Calculated properties

ZrTiSi2 (Pmmm, No. 47)
functional: DFT (PBE)
lattice constant a: 3.792 Å
lattice constant b: 3.884 Å
lattice constant c: 4.441 Å
density: 4.957 g/cm³
mean distance to the nearest neighbour: 2.714 Å

Pr2O3 (P-3m1, No. 164), -1.5% axial strain in the [1-100] direction
functional: DFT (PBEsol)
lattice constant a: 3.745 Å
lattice constant c: 5.884 Å
density: 7.572 g/cm³
mean distance to the nearest neighbour: 2.326 Å
shortest distance from Pr to its first shell of neighbours: 2.270 Å
longest distance from Pr to its first shell of neighbours: 2.630 Å
measured: unstrained Pr2O3 (La2O3 type, P-3m1): a = 3.86, c = 6.018 Å; unstrained Pr2O3 (hexagonal, P-3m1): density 7.07 g/cm³

ZrTiSiGe (Pm)
functional: DFT (PBEsol)
lattice constant a: 5.192 Å
lattice constant b: 3.747 Å
lattice constant c: 6.795 Å
density: 6.026 g/cm³
mean distance to the nearest neighbour: 2.576 Å
β of the conventional cell: 90.88 °

FeNiGe2 (Pmc21, No. 26), ε_biax = -2.25% in the (001) plane
functional: DFT (PBE)
lattice constant a: 3.200 Å
lattice constant b: 5.897 Å
lattice constant c: 5.660 Å
density: 8.078 g/cm³
mean distance to the nearest neighbour: 2.358 Å
shortest distance from Ge to its first shell of neighbours: 2.353 Å

TaW3Mo3 (Cm, No. 8)
functional: DFT (PBE)
lattice constant a: 18.34 Å
lattice constant b: 4.500 Å
lattice constant c: 2.765 Å
density: 14.92 g/cm³
mean distance to the nearest neighbour: 2.736 Å
β of the conventional cell: 95.62 °

PdNi3Ge2Si2 (Pm, No. 6), ε_biax = +1.5% in the (010) plane
functional: DFT (PBE)
lattice constant a: 5.503 Å
lattice constant b: 3.354 Å
lattice constant c: 5.974 Å
density: 7.288 g/cm³
mean distance to the nearest neighbour: 2.362 Å
shortest distance from Pd to its first shell of neighbours: 2.380 Å

DyCuMnSn2 (P4/nmm, No. 129)
functional: DFT (PBE)
lattice constant a: 4.338 Å
lattice constant c: 11.25 Å

WMo3N2 (C2/m, No. 12)
functional: DFT (LDA)
lattice constant a: 9.084 Å
lattice constant b: 4.193 Å
lattice constant c: 8.326 Å
density: 11.77 g/cm³
mean distance to the nearest neighbour: 2.088 Å
β of the conventional cell: 117.3 °

CsKHCl (P4mm, No. 99), +1.2% axial strain in the [001] direction
functional: DFT (PBEsol)
lattice constant a: 4.353 Å
lattice constant c: 6.992 Å
density: 2.612 g/cm³
mean distance to the nearest neighbour: 2.881 Å
shortest distance from H to its first shell of neighbours: 2.651 Å
longest distance from H to its first shell of neighbours: 2.651 Å

LiI (P63mc)
functional: DFT (PBEsol)
lattice constant a: 4.495 Å
lattice constant c: 7.265 Å
density: 3.496 g/cm³
mean distance to the nearest neighbour: 2.742 Å
shortest distance from I to its first shell of neighbours: 2.742 Å
longest distance from I to its first shell of neighbours: 2.747 Å
measured: LiI (Fm-3m): density 4.08 g/cm³ (298 K, Eu-activated); LiI (P63mc): a = 4.514, c = 7.311 Å (film, X-ray diffraction)

Ag3Fe2VO6 (C2/m, No. 12)
functional: PBE+U
lattice constant a: 5.367 Å
lattice constant b: 3.070 Å
lattice constant c: 18.77 Å
β of the conventional cell: 90.40 °

Ru4GeSi3 (R3, No. 146), +1.5% axial strain in the [0001] direction
functional: DFT (PBE)
lattice constant a: 6.701 Å
lattice constant c: 8.473 Å
density: 8.483 g/cm³
mean distance to the nearest neighbour: 2.411 Å
shortest distance from Si to its first shell of neighbours: 2.398 Å
longest distance from Si to its first shell of neighbours: 3.043 Å

MnFe3Ni12 (P4/mmm, No. 123), ε_biax = -1.6% in the (001) plane
functional: DFT (PBEsol)
lattice constant a: 3.440 Å
lattice constant c: 14.22 Å
density: 9.150 g/cm³
mean distance to the nearest neighbour: 2.432 Å
shortest distance from Ni to its first shell of neighbours: 2.432 Å
longest distance from Ni to its first shell of neighbours: 2.497 Å

RuCo2Ni2Si10 (I4mm, No. 107), ε_biax = -0.75% in the (001) plane
functional: DFT (PBEsol)
lattice constant a: 3.756 Å
lattice constant c: 27.70 Å
density: 5.245 g/cm³
mean distance to the nearest neighbour: 2.305 Å
shortest distance from Ni to its first shell of neighbours: 2.294 Å
longest distance from Ni to its first shell of neighbours: 2.350 Å

NiAs-type CrTe (P63/mmc, No. 194)
functional: DFT (PBE)
lattice constant a: 4.117 Å
lattice constant c: 6.262 Å
density: 6.490 g/cm³
mean distance to the nearest neighbour: 2.846 Å
shortest distance from Te to its first shell of neighbours: 2.846 Å
longest distance from Te to its first shell of neighbours: 2.846 Å
measured: a = 3.981, c = 6.211 Å (NiAs type)

PbGeCO (P3m1, No. 156)
functional: DFT (r2SCAN)
lattice constant a: 3.765 Å
lattice constant c: 5.378 Å
density: 7.744 g/cm³
mean distance to the nearest neighbour: 2.131 Å